{"formula": "hexagonal Au2Sn3", "sg": "P63/mmc", "xc": "r²SCAN", "enthalpy of formation [eV/atom]": -0.09}
{"formula": "rhombohedral NaSc7Zr2N10", "sg": "R3m", "xc": "LDA", "enthalpy of formation [eV/atom]": -2.07}
{"formula": "rhombohedral RbHfReN4", "sg": "R-3m", "xc": "r2SCAN+rVV10", "enthalpy of formation [eV/atom]": -0.78}
{"formula": "tetragonal dysprosium oxide chloride", "sg": "P4/nmm", "xc": "r²SCAN", "enthalpy of formation [eV/atom]": -3.47, "observed": "formation enthalpy = -986.2 kJ/mol (powder, average of published experimental values)"}
{"formula": "rhombohedral NiAl6TiO12", "sg": "R3c", "xc": "r²SCAN", "enthalpy of formation [eV/atom]": -3.06}
{"formula": "monoclinic LaAl3SiC4", "sg": "C2/m", "xc": "revTPSS", "enthalpy of formation [eV/atom]": -0.28}
{"formula": "orthorhombic trilithium tantalate", "sg": "Pmn21", "xc": "r²SCAN", "enthalpy of formation [eV/atom]": -2.67}
{"formula": "Al7CrO12", "sg": "R-3", "xc": "r²SCAN", "enthalpy of formation [eV/atom]": -3.19}
{"formula": "Bi2O3", "sg": "P2/c", "xc": "r2SCAN+D4", "enthalpy of formation [eV/atom]": -1.31, "observed": "Bi2O3 (monoclinic, P21/c): formation enthalpy = -1.19 eV/atom (298 K)"}
{"formula": "V5S8", "sg": "P2/m", "case": "no spin", "xc": "r²SCAN", "enthalpy of formation [eV/atom]": -1.03}
{"formula": "Ti2Ir2PtZn", "sg": "C2/m", "xc": "r²SCAN", "enthalpy of formation [eV/atom]": -0.87}
{"formula": "monoclinic Mn3Pd6Pb", "sg": "C2/m", "xc": "r²SCAN", "enthalpy of formation [eV/atom]": -0.43}